Task: estimate the evGW0@PBEsol result for C5H5ClIN in P21/m (-2.25% [001] uniaxial strain, lateral dimensions fixed).
Answer: calculated band gap 4.82 eV

Q: What does DFT (r2SCAN) give for YSi3 in I4/mmm?
A: The calculated band gap is 0.00 eV.

Task: estimate the DD-PBE0 result for C6H8N8O8 in C2/m (at 1.5 GPa).
Answer: calculated band gap 2.48 eV

Task: estimate the hybrid DFT (HSE06) result for In4Al2P5As in P3m1 (-0.8% biaxial strain in the (0001) plane).
Answer: calculated band gap 1.57 eV

Task: estimate the mTASK result for tetragonal YNbO4 in I41/a (at p = 4 GPa).
Answer: calculated band gap 5.10 eV
Experimentally, YNbO4 (C2/c) at ambient pressure has an optical gap of 4.3 eV (luminescence excitation spectrum).

Task: estimate the DFT (LDA) result for Y2WMoSi2C in Cm (under uniaxial strain of +2% in the [001] direction).
Answer: calculated band gap 0.00 eV

Q: What does DD-RSH-CAM give for Mg2SnS4 in P-3m1?
A: The calculated band gap is 3.28 eV.
When Mg2SnS4 (orthorhombic, Pnma) is measured, the band gap is 2.05 eV (approximate).

Q: What does N12-SX give for In2Al4P5Sb in P3m1 (+0.5% biaxial strain in the (10-10) plane)?
A: The calculated band gap is 0.99 eV.

Q: What does DFT (PBEsol) give for ordered SnSe0.75Te0.25 in Cmmm?
A: The calculated band gap is 0.00 eV.

Task: estimate the DFT (LDA) result for Hg2SeS in P-4m2.
Answer: calculated band gap 0.00 eV

Task: estimate the hybrid DFT (HSE06) result for AuCu in Pm-3m.
Answer: calculated band gap 0.00 eV

Q: What does hybrid DFT (HSE06) give for Ti2W2C3 in R-3m?
A: The calculated band gap is 0.00 eV.

Task: estimate the DFT (r2SCAN) result for Ga2SnGeO7 in Cm (on the lattice of In2SnGeO7).
Answer: calculated band gap 1.59 eV

Q: What does HSEsol give for β-SnS in Cmcm (-0.8% uniaxial strain along [010])?
A: The calculated band gap is 0.54 eV.
Experiment gives unstrained SnS (alpha-SnS, orthorhombic Pnma) a band gap of 1.05 eV.

Q: What does DFT (PBEsol) give for SiNbO4 in I-4m2?
A: The calculated band gap is 0.00 eV.

Q: What does SCAN give for MgAu2SnS4 in P-42m?
A: The calculated band gap is 0.00 eV.

Task: estimate the HISS result for CaTi2In4 in I4/mmm.
Answer: calculated band gap 0.00 eV

Q: What does optB88-vdW give for 2H-TaSe2 in P63/mmc (-2% uniaxial strain along [11-20])?
A: The calculated band gap is 0.00 eV.
Measurements on unstrained TaSe2 (2H, P63/mmc) find a band gap of 0 eV (a metal, no gap).

Task: estimate the DD-RSH-CAM result for Al4CO4 in Cmc21 (under +4.5% shear between [010] and [100]).
Answer: calculated band gap 6.48 eV

Q: What does DFT (r2SCAN) give for NbB2 in R-3m?
A: The calculated band gap is 0.00 eV.
When NbB2 (phase not stated) is measured, the band gap is 0 eV (metallic, no gap).

Task: estimate the hybrid DFT (HSE06) result for YSc3In2N6 in Amm2 (-2.4% (001) biaxial strain).
Answer: calculated band gap 1.70 eV

Q: What does hybrid DFT (HSE06) give for NiPd7B4 in Cm?
A: The calculated band gap is 0.00 eV.

Task: estimate the HSE06+D3 result for beta-PbO.
Answer: calculated band gap 3.06 eV
In the lab, it shows a band gap of 2.8 eV (massicot (β), approximate value).

Q: What does hybrid DFT (HSE06) give for Mo6PtNi2 in P-3m1?
A: The calculated band gap is 0.00 eV.

Task: estimate the HSEsol result for Al3Sb2As in Cmcm (under uniaxial strain of +2.4% in the [001] direction).
Answer: calculated band gap 0.00 eV

Q: What does hybrid DFT (HSE06) give for RuCu2Al4 in Cmmm?
A: The calculated band gap is 0.00 eV.

Task: estimate the hybrid DFT (HSE06) result for V3Mo13 in Amm2.
Answer: calculated band gap 0.00 eV

Q: What does DD-PBE0 give for Cs2NaNF6 in Fm-3m (at p = 6 GPa)?
A: The calculated band gap is 5.86 eV.

Q: What does DFT (r2SCAN) give for CsAsF4 in C2?
A: The calculated band gap is 5.18 eV.

Q: What does hybrid DFT (HSE06) give for TaTiCo3Cu in R3m (under uniaxial strain of +0.8% in the [0001] direction)?
A: The calculated band gap is 0.00 eV.

Task: estimate the rev-vdW-DF2 result for ZrS2 in P63mc (-0.5% biaxial strain in the (0001) plane).
Answer: calculated band gap 0.86 eV
Experimentally, unstrained ZrS2 (phase not stated) has a band gap of 1.7 eV (bulk).

Task: estimate the MS-B86bl result for Ta4W3Ru in Pmmm.
Answer: calculated band gap 0.00 eV